First-principles data

LiFe6Ge4 in R-3m
functional: PBE
atomic volume: 13.0 Å³/atom
expt.: volume 13.13 Å³/atom (diffraction)